## HfO8Si2Sn (#65)
PET-OMat-S (machine-learned potential) results
remark: without LO-TO splitting
highest optical phonon frequency at Γ: 825 1/cm

## MnCuSe2 (P-4m2)
HSE06 results
average DOS within approximately ±0.2 eV of the Fermi level: 0.304 states/eV per atom
spin polarization P close to the Fermi level: 100 %
maximum local spin moment: 4.254 μ_B

## In2LiPt (#225)
PET-OMAD-S (machine-learned potential) results
G_Hill: 27.57 GPa
Hill-averaged Young's modulus: 75.36 GPa
elastic constant C11: 105.6 GPa
elastic constant C12: 88.54 GPa
elastic constant C44: 57.12 GPa
ν_H: 0.367

## AsMg2PSe6 (#146)
MACE-MPA-0+D3(BJ) (machine-learned potential) results
G_Hill: 15.08 GPa
Hill-averaged Young's modulus: 38.07 GPa
highest Gamma-point phonon wavenumber of the calculated cell: 418.8 1/cm
MgPSe3–MgAsSe3 mixing energy (R-3 endmembers as reference): 8.509 meV atom⁻¹
ν_H: 0.262

## Ca5Se4Te (#87)
LDA results
directionally averaged hole effective mass (harmonic mean): 0.369 mₑ

## Ti4InC2As (P-6m2)
r2SCAN results
average DOS within approximately ±0.2 eV of the Fermi level: 0.490 states/eV per atom

## Be3HgS3Se (#160)
PET-OMAD-S (machine-learned potential) results
elastic constant C44: 38.19 GPa
ν_H: 0.269
aggregate compressional wave velocity V_P: 5.176 km s⁻¹
v_t (polycrystal): 2.909 km s⁻¹
Debye temperature from elastic wave velocities: 373.2 K

## Cd4S3Se (#139)
HSE06 results
enthalpy of formation: -0.63 eV per atom

## BeO4Zn3 (#121), at 7.5 gigapascals
r2SCAN results
calculated direct gap E_g,dir: 2.249 eV

## β-gallium monosulfide, [0001] axis strained uniaxially by -2.25%
r2SCAN50 results
calculated band gap: 4.42 eV
experiment: unstrained GaS (P63/mmc): band gap = 2.5 eV

## cesium hexafluoroaurate(V) (CsAuF6) (#166), under biaxial strain of +1% in the (0001) plane
r2SCAN results
remark: without LO-TO splitting
highest optical phonon frequency at Γ: 625 1/cm
experiment: unstrained CsAuF6 (R-3): highest zone-centre phonon = 640 cm⁻¹ (powder, infrared absorption)

## Al2CrGa2 (#69)
HISS results
V/N: 17.4 Å3/atom

## SrMgZn5 (I-4m2)
PBEsol results
enthalpy of formation: -0.15 eV per atom

## Sr2Mg2PdPtSi4 (C222), +2.25% biaxial strain in the (100) plane, other dimensions held
r2SCAN results
nearest-neighbor distance averaged over all atoms: 2.681 Å
shortest Mg–neighbor distance in the first coordination shell: 2.636 Å
distance from Mg to its farthest first-shell neighbor: 2.659 Å

## BaAsF (Cmcm)
HSEsol+SOC results
calculated band gap: 0.00 eV

## AgFPbSe (#129)
r2SCAN results
remark: without LO-TO splitting
highest optical phonon frequency at Γ: 255 1/cm

## Al4In3P7 (#160)
PBEsol results
effective mass of electrons: 0.36 mₑ

## calcium metavanadate (CaV2O6) (#12), [001] axis strained uniaxially by +1%
TPSSh results
calculated band gap: 3.91 eV

## CoIrLaTi2 (#63)
r2SCAN results
calculated density: 8.596 g cm⁻³
nearest-neighbor distance averaged over all atoms: 2.611 Å
cell parameter a: 6.021 Å
unit-cell edge length b: 10.37 Å
cell length c: 6.009 Å
average bond length from Ir to its 5 closest atoms: 2.572 Å

## FeTa3 (#123)
HSE06 results
remark: without LO-TO splitting
highest optical phonon frequency at Γ: 238 1/cm

## Al4C2MnRe3Y2 (#69)
rMS-RPBEl results
remark: doubtful: it includes the strain energy of another functional's geometry
enthalpy of formation: -0.26 eV per atom

## Au2HfSc (#225)
PET-OMat-S (machine-learned potential) results
G_Hill: 31.41 GPa
Hill-averaged Young's modulus: 86.84 GPa
elastic constant C11: 172.8 GPa
elastic constant C12: 85.74 GPa
elastic constant C13: 110.3 GPa
elastic constant C33: 148.5 GPa

## Ag6AuCu2Sn3 (#12)
r2SCAN results
average DOS within approximately ±0.4 eV of the Fermi level: 0.298 states/eV per atom
G_Hill: 23.24 GPa
Hill-averaged Young's modulus: 64.62 GPa
highest Gamma-point phonon wavenumber of the calculated cell: 164.8 1/cm
ν_H: 0.390
aggregate compressional wave velocity V_P: 3.538 km s⁻¹

## AsCu4 (#87)
r2SCAN results
V/N: 12.5 Å3/atom

## AuCu4Hf (#216), at 8 gigapascals
HSE06 results
average DOS within approximately ±0.2 eV of the Fermi level: 0.386 states/eV per atom

## AlMg2NbO6 (#225)
r2SCAN results
enthalpy of formation: -2.68 eV per atom

## AlHfTi6 (#187), under biaxial strain of -0.5% in the (0001) plane
r2SCAN results
remark: without LO-TO splitting
highest optical phonon frequency at Γ: 289 1/cm

## CuGa3As2Se2 (P-4m2), on the lattice of CuAl3As2Se2
HLE17 results
calculated band gap: 0.37 eV

## epsilon-indium(II) selenide (#187), under biaxial strain of +2.4% in the (0001) plane
r2SCAN+D3(BJ) results
lowest ω_opt(Γ) (< 0 if imaginary): 19.28 1/cm

## wurtzite boron monophosphide (#186)
r2SCAN+D3(BJ) results
V/N: 11.5 Å3/atom
experiment: BP (F-43m): volume = 11.77 Å³/atom (diffraction)

## α-stannous sulfide, under biaxial strain of +2.4% in the (010) plane
vdW-DF-cx results
remark: doubtful: it relaxed to a cell whose proportions differ from the given one's by over 8%
V/N: 24.3 Å3/atom
experiment: unstrained SnS (Pnma): volume = 24.19 Å³/atom (diffraction)

## Mg2NaP2Rb (#99)
optB88-vdW results
V/N: 24.7 Å3/atom